DFT results

ScGaO3 (space group #155) by MACE-MPA-0 (machine-learned potential) → volume 11.0 Å³/atom
SnPtSe4, neutral Se vacancy defect (v(Se)) (next to 1 Pt and 2 Sn) in a sheet, 36-atom simulation cell, biaxially strained in-plane by -2% by GGA-PBEsol → height between the outermost atoms 3.429 Å, mean outward shift of the defect site's first shell of neighbours 0.114 Å, largest shift of a host atom 0.586 Å
Heusler MnNi2Ge by LDA → density of states within about 0.2 eV of the Fermi level 0.636 states/eV per atom, mean Fermi velocity 4.163 10⁵ m/s, spin polarisation near the Fermi level -24.01 %, largest spin moment on one atom 3.583 μB
Sc5N4P (space group #166), C incorporated on the N sublattice (C(N)) (site 1 of 2), 1 of 16 replaced by r2SCAN+D3(BJ)-ATM (remark: doubtful) → substitution energy 2.87 eV
InBN2 (space group #115), Pb incorporated on the In sublattice (Pb(In)), 1 of 8 replaced by PET-OMat-S (machine-learned potential) → substitution energy 2.39 eV
hexagonal WSi2 (space group #180) by HSE → theoretical widest gap near the Fermi level 0.450 eV, theoretical gap between filled and empty levels 0.450 eV; vs experiment: WSi2 (hexagonal, P6222): band gap = 0.4 eV (film, thermal gap from intrinsic region above 800 K, metastable phase, sheet resistivity vs temperature)
GeS (space group #160), ε_biaxial = -3%, strain plane (0001) by GGA-PBE → lattice constant a 3.684 Å
Mg2TiGeO6 (space group #146), neutral Ge interstitial (Ge(i)), pure-element reservoirs, 40-atom supercell by PW91 (remark: doubtful: it includes the strain energy of another functional's geometry) → defect formation energy 5.94 eV
(11-20) MoSiC2 surface (space group #186), 6.2 Å thick layer by GGA-PBE → density of states within about 0.2 eV of the Fermi level 0.425 states/eV per atom
WTiSi2 (space group #187) by PET-OMAD-S (machine-learned potential) → volume 14.6 Å³/atom
RuGe (space group Pm-3m), (110) surface, 4.2 Å film by HSE → theoretical band gap 0.00 eV; vs experiment: bulk RuGe (B20 cubic, P213): band gap = 0.15 eV (ceramic, electrical resistivity)
MgCd2ZnTeSe3 (space group P1) by GGA-PBEsol → longitudinal speed of sound in a polycrystal 3.767 km/s, transverse speed of sound in a polycrystal 1.820 km/s, elastic Debye temperature 201.7 K
KYF4 (space group R-3m) by GGA-PBEsol → elastic constant C33 72.97 GPa, elastic constant C44 27.44 GPa, Poisson's ratio (Hill average) 0.268, longitudinal speed of sound in a polycrystal 5.061 km/s, transverse speed of sound in a polycrystal 2.847 km/s, elastic Debye temperature 376.8 K
BN (space group #187) by PET-OMat-S (machine-learned potential) (remark: doubtful: it includes the strain energy of another functional's geometry) → energy of formation -1.32 eV/atom; vs experiment: BN (phase not stated): formation enthalpy = -60.7 kcal/mol (powder, 298 K, combustion calorimetry)
CdCl2 (space group #115), atomically thin sheet, 5L by PBE+D3 → ionization energy 7.79 eV
gamma-TiCu (space group P4/nmm), neutral Cu vacancy, 32-atom cell, Ti-rich by GGA-PBE → defect formation energy 1.00 eV
(100) Ge5Si surface (space group #44), hydrogen-terminated film, 8.0 Å thick by GGA-PBEsol → surface energy relative to the bulk and H2 molecules 0.338 J/m²
ordered Ba3Hf0.5Ti0.5O5 (space group #121) by SevenNet-0 (machine-learned potential) → volume 18.9 Å³/atom
Bi4Sb2Se3Te6 (space group #8), atomically thin sheet, 2L by PBE+D3(BJ) → cleavage energy 0.43 J/m2
InTe (space group #194), atomically thin sheet, 3L by LDA → ionization energy 4.77 eV
TaVH (space group Fdd2), (010) surface, 6.8 Å film by r2SCAN+rVV10 → density of states within about 0.2 eV of the Fermi level 0.715 states/eV per atom
Si5C3 (space group P-43m) by GGA-PBEsol → density 2.935 g/cm³, mean distance to the nearest neighbour 1.986 Å, lattice constant a 4.639 Å, mean distance from C to its 4 nearest neighbours 1.958 Å, mean distance from Si to its 4 nearest neighbours 2.047 Å
(001) AuCuAl2 surface (space group #11), 12.6 Å thick layer by LDA (remark: doubtful: it includes the strain energy of another functional's geometry) → surface energy 1.95 J/m2
Na3LiBr3Cl (space group R3m) by GGA-PBE → mean electron mass 0.43 m_e
(010) Li2ZnGeO4 surface (space group #12), 7.3 Å thick layer by GGA-PBEsol → electron affinity 3.59 eV
Pd16SbPI2 (space group #82) by MACE-MPA-0 (machine-learned potential) → bulk modulus 110 GPa
BiSbTe3 (space group #12), atomically thin sheet, 1-layer slab by HSE06@PBE → electron affinity 4.03 eV
(110) cubic AlP surface, 7.7 Å thick layer by HSE06@PBE → theoretical smallest direct gap 2.555 eV; vs experiment: bulk AlP (F-43m): smallest direct gap = 3.6 eV (298 K, at zone centre)
Bi2Sb2Se3STe2 (space group Pm), sheet, 1 layer by HSE06+D3(BJ) (remark: doubtful) → electron affinity 4.55 eV
B2 KCl (space group #221) by r²SCAN → lattice constant a 3.768 Å, density 2.314 g/cm³, mean distance to the nearest neighbour 3.263 Å, shortest distance between two atoms 3.263 Å; vs experiment: KCl (cubic, Fm-3m): density = 1.98 g/cm³ (298 K)
(001) TaNSe surface (space group #14), 8.4 Å thick layer by GGA-PBEsol → mean distance to the nearest neighbour 2.143 Å, distance between the film's outermost nuclei 9.540 Å, shortest distance between two atoms 1.868 Å
GeSiO4 (space group P21), (001) surface, 21.1 Å film by HSE06@PBE → theoretical smallest direct gap 4.586 eV